## MnSi$_{2}$B$_{2}$O$_{8}$ [No. 147]
r²SCAN+U results
mean atomic volume: 10 Å3/atom

## Gd3HgN [Pm-3m]
r2SCAN results
shear modulus: 58 GPa
elastic modulus: 142 GPa

## U$_{2}$CoOs [No. 5], spin polarisation off
r2SCAN results
formation energy per atom: -0.1 eV per atom

## Cs$_{4}$PtI$_{2}$ [No. 65]
PBE results
theoretical lowest direct bandgap: 1.68 eV

## Sr2ScOsO6 [P4/mmm]
r2SCAN results
theoretical band-gap energy: 0.8 eV

## tetragonal ErFe₄P₂ [#136]
r2SCAN results
bulk modulus B: 147 GPa

## KMoF$_{4}$ [No. 14]
r²SCAN+U results
remark: the magnetic order is undecided
total magnetic moment per atom: 0.5 μB per atom

## Ba$_{8}$Co$_{6}$Nb$_{2}$O$_{23}$ [No. 164]
r²SCAN+U results
formation energy per atom: -2.4 eV per atom

## YMg$_{3}$N$_{3}$ [No. 194]
r2SCAN results
formation energy per atom: -1.2 eV per atom

## RbEuCl$_{3}$ [No. 62]
PBE results
maximum local moment m$_{max}$: 6.84 μB
saturation magnetic polarisation J$_{s}$: 0.48 T
energy of the lowest non-ferromagnetic order relative to the ferromagnetic state: 1 meV per magnetic atom

## Rb$_{2}$NaTlF$_{6}$ [No. 225]
PBE0 results
theoretical band-gap energy: 6.5 eV

## V$_{2}$ReO$_{6}$ [No. 162]
r2SCAN results
total magnetic moment per atom: 0.6 μB per atom

## GdAuZn$_{2}$ [No. 225]
r2SCAN results
maximum local moment m$_{max}$: 7.10 μB
saturation magnetic polarisation J$_{s}$: 0.00 T
abs((N_↑ − N_↓)/(N_↑ + N_↓)) at E$_{F}$: 0.0 %
energy of the lowest non-ferromagnetic order relative to the ferromagnetic state: -19 meV per magnetic atom

## Sc$_{3}$SbSe$_{6}$ [No. 12]
r²SCAN+rVV10 results
mean atomic volume: 25 Å3/atom

## SmBi2O4Br [P4/mmm]
r²SCAN+rVV10 results
mean atomic volume: 18 Å3/atom
lab value: volume 17.56 Å³/atom (diffraction)

## K$_{4}$Zn$_{3}$In$_{2}$Sb$_{3}$ [No. 156]
r²SCAN+rVV10 results
formation energy per atom: -0.4 eV per atom